A sheet of FeNi2Br6 (C2/m) (1 layer) was studied in rev-vdW-DF2, where its computed VBM–CBM gap equals 0.00 eV. The (001) surface plane of Co2C (dicobalt carbide) (Pnnm, No. 58) (5.7 Å thin film) was studied in PET-OMat-S (machine-learned potential), where its E_surf equals 2.50 J m⁻². Within optB88-vdW, a nanosheet of HfSn2Se6 (C2/m, No. 12) (1L nanosheet) is found to have an ionisation energy of 6.14 eV. A neutral Cu monovacancy (site 1 of 2) in Mg3CdCu8 (P-4m2, No. 115) (24 atoms per supercell, pure elements as reference) was studied in LAK (remark: doubtful: it includes the strain energy of another functional's geometry), where its E_form equals 0.80 eV. Within BLYP, a nanosheet of SnCuO2 (remark: doubtful) is found to have a density of states within about 0.4 eV of the Fermi energy of 0.344 states/eV per atom. Within PET-OMat-S (machine-learned potential), the YCoC2(010) surface (Amm2, No. 38) (6.8 Å thin film) is found to have an E_surf of 2.29 J m⁻². cubic magnesium silicide was studied in PBE, where its a equals 6.359 Å, its mass density equals 1.981 g cm⁻³, its mean NN distance equals 2.754 Å and its average distance d_avg from Mg to the 4 nearest atoms equals 2.754 Å. In the lab, Mg2Si (Fm-3m) shows a = 6.338 Å (300 K) and a density of 2 g/cm³ (antifluorite). Within PBEsol, the (10-10) surface of MoN (P63/mmc) (12.3 Å film) is found to have an E_surf of 2.32 J m⁻². Within PBE, the (001) surface plane of reidite (zirconium orthosilicate) (10.6 Å thin film) is found to have an electron affinity (EA) of 3.39 eV. Within SevenNet-l3i5 (machine-learned potential), InGa5Al2P8 (I-4, No. 82) is found to have an incompressibility of 72 GPa. Fe2CoNi (P4/mmm, No. 123) was studied in PBEsol, where its total magnetic moment per atom equals 1.97 μB/atom. Within PBEsol, a neutral vanadium monovacancy in rutile vanadium dioxide (calculated in a cell of 24 atoms) is found to have a density of states within about 0.4 eV of the Fermi energy of 0.329 states/eV per atom, an electron spin polarization in an energy window around EF of 52.21 %, a total spin moment per cell of 2.927 Bohr magnetons and a largest local magnetic moment (spin contribution) of 0.561 Bohr magnetons. Within PBEsol, the AgGaSSe(010) surface (Cc, No. 9) (12.3 Å thin film) is found to have a computed Eg^dir of 1.360 eV. Experimentally, AgGaSSe (alloy, I-42d) has a band gap of 2.33 eV (nanostructure, UV-vis absorption edge extrapolation). the NiPd(11-20) surface (R-3m, No. 166) (5.3 Å thin film) was studied in PBE, where its total magnetic moment per atom equals 0.57 μB/atom. A sheet of Hf3SSe5 (R3) (1 layer) was studied in r2SCAN+D3(BJ), where its mean NN distance equals 2.606 Å, its vertical distance between the top and bottom atoms equals 3.131 Å and its a equals 6.460 Å. Within r²SCAN, LaIrSi3 (I4mm, No. 107) is found to have an a of 4.288 Å and a lattice parameter c of 9.869 Å. In the lab, it shows a = 4.278, c = 9.831 Å (BaNiSn3 type, powder x-ray diffraction). A sheet of Bi3SbTe6 (Cm) (2 layers) was studied in PBE+D3(BJ), where its cleaving energy equals 0.46 J m⁻². PtNi6 (C2/m, No. 12) was studied in MEAM (force field), where its volume per atom equals 11.6 Å³/atom. A neutral Mg interstitial in Mg2Zn4Se3Te3 (P3m1, No. 156) (36 atoms per supercell, pure elements as reference) was studied in PBEsol, where its E_form equals 0.95 eV. InCu3O2 (R-3m, No. 166) was studied in SevenNet-0 (machine-learned potential) (remark: doubtful: it relaxed to a cell whose proportions differ from the given one's by over 8%; without LO-TO splitting), where its highest Γ-point phonon frequency equals 571 1/cm. Within PBEsol, a thin film exposing the (110) face of IrV (~8 Å thick) is found to have a density of states within about 0.2 eV of the Fermi energy of 1.312 states/eV per atom. Within PBE0@PBE, a nanosheet of In2GaS3 is found to have a computed VBM–CBM gap of 3.20 eV. Within PBEsol, a neutral Sc monovacancy in ScInN2 (P3m1, No. 156) (36-atom supercell at -2% (0001) epitaxial strain) is found to have an average displacement of first-nearest-neighbor atoms away from the defect site of 0.246 Å and a largest displacement magnitude among host-lattice atoms of 0.427 Å. Within LDA, the corundum-type indium sesquioxide(0001) surface (4.9 Å thin film) is found to have an ionisation energy of 6.10 eV. Measurements on In2O3 (Ia-3) find an ionisation energy of 8.15 eV. A substitutional Se impurity at the Sb site in marcasite-type chromium diantimonide (substituted fraction x = 1/16) was studied in LDA (remark: not the ground state; doubtful: it includes the strain energy of another functional's geometry), where its substitutional energy equals -0.77 eV. Within WC, the NbTaMo2(110) surface (Fm-3m, No. 225) (4.5 Å thin film) (remark: doubtful: it includes the strain energy of another functional's geometry) is found to have an E_surf of 2.91 J m⁻². CdPb2Cl6 (P-31m, No. 162) was studied in LDA, where its Debye temperature ΘD from the average sound velocity equals 163.5 K. Within r2SCAN+D3(BJ), the (10-11) surface plane of In (indium) (R-3m, No. 166) (14.4 Å thin film) is found to have a computed VBM–CBM gap of 0.00 eV. As measured, bulk In (I4/mmm) has a band gap of 0 eV (a metal, no gap). Within r2SCAN+D3(BJ), a neutral Te interstitial in CdZnTe2 (R3m, No. 160) (28 atoms per supercell, pure elements as reference) (remark: doubtful: it includes the strain energy of another functional's geometry) is found to have an E_form of 1.55 eV. A substitutional Ba impurity at the K site in K2LiAgS2 (P-4m2, No. 115) (substituted fraction x = 1/8) was studied in PBE, where its computed largest eigenvalue gap in the neighborhood of the Fermi level equals 1.267 eV and its computed E_LUMO − E_HOMO equals 0.000 eV. Within PBE+D4, the (010) surface of In2GaAlN4 (Cm) (8.4 Å film) (remark: doubtful: it includes the strain energy of another functional's geometry) is found to have an E_surf of 1.78 J m⁻². A nanosheet of Ge4SSe3 (Pmc21, No. 26) (1L nanosheet) was studied in rev-vdW-DF2, where its E_f equals -0.16 eV/atom.